Computed values

compound & space group & system & experimental value & functional & cell volume per atom [Å³/atom] \\
\hline
A15 trichromium silicide & - & (001)-plane biaxial strain: -3.6% & unstrained Cr3Si (Pm-3n): volume 11.81 Å³/atom (diffraction) & DFT-PBEsol & 10.6 \\
Ag4SnSb & #123 & (110)-plane biaxial strain: +1% & - & r2SCAN+SOC & 20.5 \\
Al6P2AsSb3 & P3m1 & - & - & HISS+SOC & 24.9 \\
ScAlN2 & #59 & - & - & DFT-PBEsol & 9.8 \\
CsTe & Pbam & - & - & DFT-PBEsol & 42.5 \\
Zr2Pd2LiAg & #38 & - & - & PET-OMat-S (machine-learned potential) & 17.9 \\
Al3PAs2 & #156 & - & - & GFN1-xTB (tight binding) & 21.5 \\
ZrTiSnS6 & #156 & - & - & r2SCAN+rVV10 & 21.7 \\
HfNbTi2C4 & #65 & - & - & DFT-PBEsol & 10.8 \\
InGaSb2 & P2/m & - & - & DFT-PBEsol & 25.7 \\
CoNiZn2 & #123 & - & - & DFT-PBEsol & 11.5 \\
Al7P2As5 & R3m & - & - & HISS & 22.0 \\
cubic dicalcium stannide & #225 & - & - & TM & 35.1 \\
monoclinic Ga2S3 & Cc & +2.4% biaxial strain in the (001) plane & unstrained Ga2S3 (Cc): volume 21.34 Å³/atom (294 K, diffraction) & DFT-PBEsol & 22.2 \\
Ba2Zn & C2/m & - & - & SG4 & 40.5 \\
Sr2NiCu & #38 & - & - & DFT-HSE06 & 27.5 \\
Sc2Pd2AgAu & #38 & - & - & DFT-HSE06 & 17.7 \\
HfSnSe2Te2 & #12 & - & - & DFT-PBEsol & 28.0 \\
Sn4SSeTe2 & #160 & at 3 GPa & - & DFT-PBEsol & 26.4 \\
ZrMoGe2Sb2 & P4mm & - & - & HISS & 19.0 \\
SrNa6F8 & #148 & - & - & PET-MAD-S 1.6 (machine-learned potential) & 13.8 \\
PtAu & #164 & - & - & DFT-HSE06 & 16.3 \\
Fr2CsK3Cl6 & C2/m & - & - & DFT-PBEsol & 36.2 \\
Mg2SCl2 & #164 & - & - & vdW-DF3-opt2 & 20.3 \\